| Compound | Symmetry | Case | Theory | Remark | Result | expt. |
|---|---|---|---|---|---|---|
| EuHCl | P4/nmm, #129 | - | r²SCAN | - | maximum local spin moment 6.577 μB | - |
| Au₆Ag₅In | Immm, #71 | (0 0 1) surface, film 12.2 angstroms in thickness | HSE06 | - | computed energy band gap 0.00 eV | - |
| Ca₃TaO₆ | R3̄, #148 | neutral calcium-on-tantalum antisite (site 2 of 2), periodic cell with 40 atoms | r²SCAN | - | average DOS within approximately ±0.4 eV of the Fermi level 1.024 states/eV per atom | - |
| In₃AlAsSb₃ | C2, #5 | - | r²SCAN | - | lattice parameter a 8.984 angstrom; b-axis lattice constant 12.66 angstrom; lattice constant c 4.494 angstrom | - |
| InSb₂Se | - | 2D sheet | HSE06 | doubtful | work function 5.50 eV | - |
| BaCaGe | Pnma, #62 | sodium replacing calcium, 1 of 8 replaced | PBEsol | - | energy of substitution 1.07 eV | - |
| Lu2TiSiO7 | Cm | N substituting for O (site 3 of 5), 1 in 21 | PBEsol | - | energy of substitution 5.25 eV | - |
| TaTe₂Br₂ | C2/m, #12 | (0 1 0) surface, film 12.5 angstroms in thickness | PBEsol | - | work function 5.53 eV | - |
| LaTaO4 | Cmc21 | - | r²SCAN | - | computed energy band gap 3.84 eV | - |
| hcp In | - | - | HSE03 | - | volume 27.0 A^3/atom | In (I4/mmm): volume = 26.14 Å³/atom (diffraction) |
| TaCuGe | Pnma, #62 | neutral tantalum-on-copper antisite, periodic cell with 24 atoms | r²SCAN | - | avg. 1NN radial relaxation around the defect (+ outward, − inward) 0.163 angstrom; largest host-atom relaxation distance 0.294 angstrom | - |
| Ca2ScAg3 | P4/mmm | - | HSE06 | - | bulk modulus K 46 GPa | - |